With r2SCAN+rVV10, we obtain for La3Nb3Mo7S23 (C2/m) a mean atomic volume of 19.2 A^3/atom.
Calculations on K2CmF6 (Immm) with r2SCAN yield a mass density of 4.85 g cm⁻³, a formation energy with respect to competing phases of -47 meV/atom and an energy of cohesion of 4.57 eV atom⁻¹.
Calculations on KLuF4 (P21/m) with HSE06 yield a calculated E<sub>gap</sub> of 9.30 eV.
Calculations on SrRu<sub>2</sub>As<sub>2</sub> (I4/mmm) with HSEsol yield a calculated E<sub>gap</sub> of 0.00 eV. When it is measured, the band gap is 0 eV (a metal, no gap).